Computed values

Formula	Symmetry	System	measured	Method	Remark	Result
Ru₂Pt	Immm	(001) surface plane, film 8.3 angstroms in thickness	-	PBE	-	density of states N(E) averaged over approximately EF ± 0.2 eV 1.721 states/eV per atom
MnP-type ZrTe	-	(001) surface plane, film 3.5 angstroms in thickness	-	LDA	doubtful: it includes the strain energy of another functional's geometry	surface formation energy 1.39 J m⁻²
ordered In₀.₅Ga₀.₅Se	P3m1	Al on the Ga site (Al_Ga) (site 2 of 2), site fraction 1/8	-	PBE+D3(BJ)	-	energy of substitution -0.24 eV
Ir₃Te₅Se	Cm	-	-	PBEsol	-	formation energy -0.32 eV/atom
AgCuAu₂Sn₂	Immm	-	-	PET-MAD-S 1.6 (machine-learned potential)	without LO-TO splitting	highest optical phonon frequency at Γ 146 cm^-1
InGa4Sb5	R3m	(11-20) surface, 6.7 Å film	-	r²SCAN	doubtful: it includes the strain energy of another functional's geometry	surface formation energy 0.53 J m⁻²
HfGeSn₄N₈	Pm	-	-	PBEsol	-	density ρ 6.292 g/cm³; average nearest-neighbour interatomic distance 1.978 angstrom; unit-cell parameter a 8.412 angstrom; unit-cell parameter b 3.393 angstrom; c-axis lattice parameter 8.708 angstrom; β (conventional cell) 117.1 °
AgInS2	Pna21	(010) surface, 16.3 Å film	-	SCAN	-	valence band maximum below the vacuum level 6.02 eV
MoSiC₂	P3m1	-	-	LDA	doubtful: it includes the strain energy of another functional's geometry	formation energy 0.30 eV/atom
MgV₂O₆	C2/m	(010) surface plane, film 3.5 angstroms in thickness	-	PBE	-	valence band maximum below the vacuum level 7.35 eV
C49 TiSi₂	Cmcm	-	TiSi2 (Fddd): formation enthalpy = -171 kJ/mol (solute-solvent drop calorimetry)	PW91	doubtful: it includes the strain energy of another functional's geometry	formation energy -0.51 eV/atom
Fe₂CoNiB₂	Fmm2	(110) surface plane, film 3.6 angstroms in thickness	-	PBE	-	magnetization M 1.00 μB/atom
ordered Si₁.₅Sn₀.₅C	P3m1	(11-20) surface plane, film 7.0 angstroms in thickness	-	PBEsol	doubtful: it includes the strain energy of another functional's geometry	surface formation energy 0.80 J m⁻²
Bi2OS2	-	Sn substituting for Bi (4-fold site) in a sheet, 1 in 8	-	HSE03	doubtful	work function Φ 4.90 eV
Sc₂AlInGa₂N₆	C2	-	-	LDA	-	density ρ 6.218 g/cm³; average nearest-neighbour interatomic distance 2.087 angstrom; unit-cell parameter a 5.335 angstrom; unit-cell parameter b 9.230 angstrom; c-axis lattice parameter 5.263 angstrom; β (conventional cell) 110.3 °
NiTi	P21/m	(010) surface, 9.9 Å film	-	PBEsol	-	surface formation energy 2.39 J m⁻²
InAlGa₃Sb₅	Pm	-	-	PET-OMat-S (machine-learned potential)	-	bulk elastic modulus 41 GPa
zinc-blende GaSb	-	-	-	PBE	-	average volume per atom 30.0 Å3/atom
PdSeS	Pca2₁	(010) surface plane, film 17.1 angstroms in thickness	-	r²SCAN	doubtful: it includes the strain energy of another functional's geometry	surface formation energy 0.60 J m⁻²
β-TaNO	P2₁/c	(001) surface plane, film 5.2 angstroms in thickness	-	PBE	-	valence band maximum below the vacuum level 6.42 eV
rammelsbergite (NiAs₂)	Pnnm	(100) surface plane, film 4.7 angstroms in thickness	-	PBE	-	work function Φ 4.74 eV
hexagonal Y₂O₃	P-3m1	La on the Y site (La_Y), site fraction 1/18	-	r²SCAN	-	energy of substitution 0.61 eV
Sn2PtS4Se2	-	sheet	-	PBE	-	valence band maximum below the vacuum level 6.27 eV
ScPd5I2	I4/mmm	sheet, 1 layer	-	LDA	-	work function Φ 4.55 eV